DFT results

In the lab, RbLaF4 (Pnma) shows a volume of 16.84 Å³/atom (295 K, diffraction). PBEsol+D3(BJ) predicts that RbLaF4 [R-3m, no. 166] has an average volume per atom of 18.2 Å^3/atom.

PBEsol gives CdHgSTe [R3m] an average volume per atom of 29.7 Å^3/atom.

GFN1-xTB (tight binding) predicts that Ga4P3As [Cm, no. 8] has an average volume per atom of 22.8 Å^3/atom.

PBE gives ZnGeCSe [R3m, no. 160] an average volume per atom of 16.9 Å^3/atom.

PBE predicts that PbCd5S5Te [Cm, no. 8] has an average volume per atom of 29.1 Å^3/atom.

PBE predicts that Ga4PAs2Sb [P-42m] has an average volume per atom of 24.5 Å^3/atom.

LDA gives InGaSb2 [Pmn21, no. 31] an average volume per atom of 30.7 Å^3/atom.

PBEsol predicts that RbZnH3 [Pm-3m, no. 221] has an average volume per atom of 11.8 Å^3/atom.

Experiment gives LiNbO3 (R-3) a volume of 11.26 Å³/atom (diffraction). PBE gives ilmenite-type LiNbO3 [R-3] an average volume per atom of 11.4 Å^3/atom.

SevenNet-l3i5 (machine-learned potential) gives In2CO [R3m] an average volume per atom of 17.0 Å^3/atom.

PBE predicts that Pd3PtGe2Si2 [Pm] has an average volume per atom of 15.9 Å^3/atom.

CHGNet 0.3.0 (machine-learned potential) gives chalcopyrite LiInTe2 [I-42d, no. 122] an average volume per atom of 33.8 Å^3/atom.

PBE predicts that Na4Li2CdCl8 [I4/mmm, no. 139] has an average volume per atom of 22.8 Å^3/atom.

PBEsol predicts that HfZrO4 [I41/a, no. 88] has an average volume per atom of 10.9 Å^3/atom.

CHGNet 0.3.0 (machine-learned potential) gives Ti2CSn MAX phase an average volume per atom of 15.2 Å^3/atom.

PBEsol predicts that Al3InP2O10 [P1, no. 1] has an average volume per atom of 10.3 Å^3/atom.